{"compound": "LiMgIn5", "space_group": "P4/mmm", "method": "DFT (r2SCAN)", "volume [Å³ per atom]": 24}
{"compound": "LiSbO3", "space_group": "R3c, #161", "observed": "LiSbO3 (Pnna): volume = 10.78 Å³/atom (diffraction)", "method": "r2SCAN+rVV10", "volume [Å³ per atom]": 10}
{"compound": "AgCa2LaS4", "space_group": "Cmmm, #65", "method": "DFT (r2SCAN)", "volume [Å³ per atom]": 24}
{"compound": "KMo3S3", "space_group": "P63/m, #176", "method": "DFT (PBEsol)", "volume [Å³ per atom]": 21}
{"compound": "Li6Co7Al16", "space_group": "Fm-3m, #225", "method": "DFT (r2SCAN)", "volume [Å³ per atom]": 14}
{"compound": "LaThBe4Si4", "space_group": "P4/mmm", "method": "DFT (r2SCAN)", "volume [Å³ per atom]": 16}
{"compound": "BaI2", "space_group": "R3m, #160", "observed": "BaI2 (Pnma): volume = 42.18 Å³/atom (diffraction)", "method": "r2SCAN+rVV10", "volume [Å³ per atom]": 50}
{"compound": "BaLaON", "space_group": "Cc, #9", "method": "r2SCAN+rVV10", "volume [Å³ per atom]": 20}
{"compound": "Ca2RhPdH6", "space_group": "Fm-3m, #225", "method": "DFT (r2SCAN)", "volume [Å³ per atom]": 10}
{"compound": "LaIn3", "space_group": "Pm-3m", "method": "DFT (r2SCAN)", "volume [Å³ per atom]": 27}
{"compound": "TaNbW", "space_group": "I4mm, #107", "method": "DFT (r2SCAN)", "volume [Å³ per atom]": 17}
{"compound": "NiAs-type TiS", "observed": "volume = 15.18 Å³/atom (diffraction)", "method": "DFT (r2SCAN)", "volume [Å³ per atom]": 15}
{"compound": "Li4SiS4", "space_group": "Pnma, #62", "method": "DFT (r2SCAN)", "volume [Å³ per atom]": 18}
{"compound": "Nb5Sb2Te2", "space_group": "C2/m, #12", "method": "r2SCAN+rVV10", "volume [Å³ per atom]": 22}
{"compound": "Ba2ZrTiO6", "space_group": "Fm-3m, #225", "method": "DFT (PBEsol)", "volume [Å³ per atom]": 14}
{"compound": "RbNaBeI4", "space_group": "Pnma, #62", "method": "DFT (r2SCAN)", "volume [Å³ per atom]": 41}